First-principles data

Ta4PdPt5 [Amm2] by r2SCAN meta-GGA -> average distance between Pt and its 12 nearest neighbours 2.836 Å
AsPO4 [Cmcm] by HSE06 hybrid DFT -> average electron effective mass 1.43 m_e
BeHgGeS4 [I-4] by r2SCAN meta-GGA -> ΔEf -0.59 eV per atom
hafnium niobium nitride (HfNbN2) [P63/mmc] by optPBE-vdW (remark: without LO-TO splitting) -> highest Γ-point phonon frequency 518 cm^-1
Sc-Zr-Au compound ScZrAu6 [P4/mmm] by PET-OMat-S (machine-learned potential) -> shear modulus (VRH average) 11.09 GPa, polycrystalline Young's modulus (Hill) 32.19 GPa, second-order elastic constant C11 128.3 GPa, second-order elastic constant C12 108.2 GPa, second-order elastic constant C13 94.05 GPa, second-order elastic constant C33 138.6 GPa
Hf-Mn-V-Pt compound Hf2MnVPt4 [Cmmm] by AM05 -> DOS within ~0.2 eV of EF 0.926 states/eV per atom, spin polarisation in the vicinity of the Fermi level -7.54 %, largest local magnetic moment (spin contribution) 3.396 μB
La-Ru-Pd compound La2RuPd [Fm-3m] by r2SCAN meta-GGA -> ΔEf -0.44 eV per atom
cesium potassium bismuth fluoride (CsKBiF6) [P3m1] by mBEEF -> mean atomic volume 19.1 Å³ per atom
cubic CeO2, +2% biaxial strain in the (001) plane by HSE06 hybrid DFT -> computed minimum direct band gap 3.455 eV; vs expt.: unstrained CeO2 (fluorite, Fm-3m): smallest direct gap 3.37 eV (powder, diffuse reflectance)
Mg2Cd2Se3S [Pmm2] by r2SCAN meta-GGA (remark: doubtful) -> average electron effective mass 0.26 m_e
ScPt2Ag [P4/mmm] by GGA-PBEsol -> mean atomic volume 15.9 Å³ per atom
scandium aluminum nitride (ScAl2N3) [P3m1] by GGA-PBEsol -> lowest optical phonon frequency at Γ (imaginary shown as negative) 117.5 cm^-1, lattice thermal conductivity (κxx + κyy + κzz)/3 at room temperature 88.48 W m⁻¹ K⁻¹, κL perpendicular to c at room temperature 109.2 W m⁻¹ K⁻¹, κph ∥ c at room temperature 46.98 W m⁻¹ K⁻¹, average lattice thermal conductivity of the isotopically pure crystal at room temperature 88.55 W m⁻¹ K⁻¹
Au2AsPO8 [C2], +3.6% uniaxial strain along [010] by HSE06 hybrid DFT -> computed minimum direct band gap 3.597 eV
Ta-Rh-Cu compound Ta2RhCu [P4/mmm] by PET-OMat-S (machine-learned potential) -> lowest optical phonon frequency at Γ (imaginary shown as negative) 96.65 cm^-1
NaBiTe2 [R3m] by PET-MAD-S 1.6 (machine-learned potential) -> lowest optical phonon frequency at Γ (imaginary shown as negative) 60.98 cm^-1
Sr-Ni-Zn-Al compound SrNiZnAl2 [I4mm] by PET-OMat-S (machine-learned potential) -> bulk modulus 62 GPa
Ti-Co-Ga compound TiCo4Ga [F-43m] by mBEEF (remark: doubtful) -> ΔEf -0.28 eV per atom
Hg2SnGeAs4 [I-4], on the lattice of Cd2SnGeAs4 by PBEsol+D3 -> computed energy gap 0.00 eV
MnCoNiIn [F-43m] by DFT-LDA -> ΔEf 0.05 eV per atom
SrAsH [P21/m] by GGA-PBEsol -> computed energy gap 0.32 eV
La-Pd-Ni-Zn compound LaPdNiZn [R3m] by SevenNet-l3i5 (machine-learned potential) -> bulk modulus 98 GPa
Ta-W-Al compound TaWAl [Fmm2] by vdW-DF -> DOS within ~0.2 eV of EF 0.431 states/eV per atom
Mg2SeTe [R3m], -3.6% biaxial strain in the (0001) plane by r2SCAN meta-GGA -> computed minimum direct band gap 2.190 eV
YAP (YAlO3), -0.8% biaxial strain in the (001) plane by r2SCAN meta-GGA -> longest Y bond length in the first coordination shell 2.572 Å, strain component in the direction normal to (001) 0.572 %
KC2O2 [C2/m], on the lattice of RbC2O2 by HSE06 hybrid DFT -> computed minimum direct band gap 4.386 eV
lutetium indium tungsten oxide (Lu5InWO12) [P1] by HSE12+SOC -> computed minimum direct band gap 4.786 eV
AgIn2PSe2 [I-4m2], +1% biaxial strain in the (001) plane, other dimensions held by GGA-PBEsol -> lowest optical phonon frequency at Γ (imaginary shown as negative) 33.77 cm^-1
In4SiO8 [C2/m] by HSE06 hybrid DFT -> computed energy gap 2.76 eV
sodium tantalum bismuth oxide (Na2TaBiO6) [R3], -0.8% biaxial strain in the (0001) plane by r2SCAN meta-GGA -> elastic strain energy 1.175 meV atom⁻¹, average in-plane stress (σxx + σyy)/2 (tensile > 0) -1.914 GPa
calcium platinum arsenide (CaPtAs) [P-6m2], on the lattice of LaPtAs by rSCAN -> DOS within ~0.2 eV of EF 0.452 states/eV per atom, average vF 6.267 10⁵ m/s
palladium telluride (PdTe) [R-3m] by rVV10 -> mean atomic volume 24.1 Å³ per atom; vs expt.: PdTe (P63/mmc): volume 21.17 Å³/atom (diffraction)
Li2H6PtO6 [P-3], -1.5% biaxial strain in the (0001) plane by MACE-MPA-0+D3(BJ) (machine-learned potential) -> lowest optical phonon frequency at Γ (imaginary shown as negative) 188.9 cm^-1